Simulation summary

crystal, space group, case, method, remark, magnetization M [μB per atom], expt.
PdF2-type NiF2, -, ferromagnetic alignment, HSE06 hybrid DFT, -, 0.67, -
HfV2Se6, "C2/m, monoclinic", constrained to the HfPt2Se6 lattice, DFT-LDA, -, 0.25, -
CoPtNi, "P3m1, trigonal", -, DFT (PBEsol), -, 0.92, -
FeNi3, I4/mmm, -, DFT-LDA, -, 1.09, FeNi3 (Pm-3m): saturation moment per atom = 1.183 μB (magnetic induction)
CoZn, "Pmmn, orthorhombic", -, SCAN+rVV10, doubtful: it relaxed to a cell whose proportions differ from the given one's by over 8%, 0.70, -
Mn2Ge, P63/mmc, spins ferromagnetic, PBEsol+SOC, -, 1.35, -
MnZrO3, "R3c, rhombohedral", (0001) in-plane biaxial strain of -0.75%, DFT (PBEsol), -, 0.00, -
Ba6Cu5O15, "R32, rhombohedral", -, r2SCAN meta-GGA, -, 0.27, -
Sm2CrMoO8, "I-4m2, tetragonal", "ε = +4.5% along [001], all other strain components zero", r2SCAN meta-GGA, -, 1.00, -
MnGeF4, "R-3m, rhombohedral", -, LDA+U, -, 0.83, -
CrTlF6, "R-3, rhombohedral", -, HSE06 hybrid DFT, -, 0.12, -
MnZr3O4F6, Fm-3m, -, r2SCAN meta-GGA, -, 0.00, -
Pb2NiO3F, "P4/nmm, tetragonal", -, DFT-LDA, -, 0.00, -
stannite-type Cu2MnSnS4, -, uniaxial strain ∥ [001]: -1%, DFT-LDA, -, 0.59, "unstrained Cu2MnSnS4 (I-42m): saturation moment per atom = 0.5875 μB (in a saturating field, 1.4 K, vibrating-sample magnetometry)"
Mn2PtNiN, "P4/mmm, tetragonal", at 10 GPa, PBEsol+SOC, -, 1.36, -
Sr2CaRuO6, "I4/m, tetragonal", (001) in-plane biaxial strain of -1.6%, DFT (PBEsol), -, 0.20, -